Computed values

alpha-cristobalite SiO2 by PET-MAD-S 1.6 (machine-learned potential) => mean atomic volume 14 Å^3/atom [experiment: volume 14.35 Å³/atom (diffraction)]
WIr8 [I4/mmm] by vdW-DF-C09 => N(E) within ~0.2 eV of EF 0.758 states/eV per atom
MgSr2PdO5 [Immm] by r²SCAN => mean atomic volume 14 Å^3/atom
Sr4Ir4Ga2SnGe [I4mm] by PET-OMAD-S (machine-learned potential) => modulus of rigidity (Hill average) 36.42 GPa, VRH Young's modulus 88.25 GPa, elastic modulus C11 145.1 GPa, elastic modulus C12 19.51 GPa, elastic modulus C13 28.03 GPa, elastic modulus C33 56.34 GPa
RbCrTeO6 [P312], at 5 gigapascals by mBJ => largest single-site spin moment (m_max) 0.900 μB
Nb2C [P-3m1], (10-10) in-plane biaxial strain of +1.5% by MACE-MPA-0 (machine-learned potential) => elastic strain energy 5.798 meV per atom, avg. in-plane stress (+ = tension) 3.904 GPa
Ba2Bi2O5 [P2_1/c] by r²SCAN => mean atomic volume 19 Å^3/atom
InGa4PSb4 [I-4] by SCAN+rVV10 => mean atomic volume 28 Å^3/atom
LuNi4Cu3O12 [Im-3] by PBEsol (remark: without LO-TO splitting) => highest-frequency Γ mode without LO–TO splitting 641 cm⁻¹
SrRhHgGa2 [P4/mmm] by SevenNet-0 (machine-learned potential) => E_f -0.4 eV/atom
FrKNaSb [P-3m1], on the lattice of FrRbNaSb by HSE06 => theoretical minimum direct band gap 0.640 eV, modulus of rigidity (Hill average) 4.82 GPa, VRH Young's modulus 11.35 GPa, elastic modulus C11 23.82 GPa, elastic modulus C12 6.46 GPa, elastic modulus C13 4.16 GPa
LaPd3Ge [Imma] by r2SCAN+rVV10 => mean atomic volume 20 Å^3/atom
Ni3Co [P6_3/mmc] by PBEsol => mean atomic volume 10 Å^3/atom
PdS2 [Pnnm], (100)-plane biaxial strain: +3.6%, cell clamped out of plane by r²SCAN (remark: doubtful) => elastic strain energy 28.59 meV per atom
Ti3VRu4 [P4/mmm] by RPA@r2SCAN (remark: doubtful: it includes the strain energy of another functional's geometry) => E_f -0.6 eV/atom
Sc4CuSeS2 [P2/m], on the lattice of Y4CuSeS2 by PBEsol => N(E) within ~0.2 eV of EF 0.724 states/eV per atom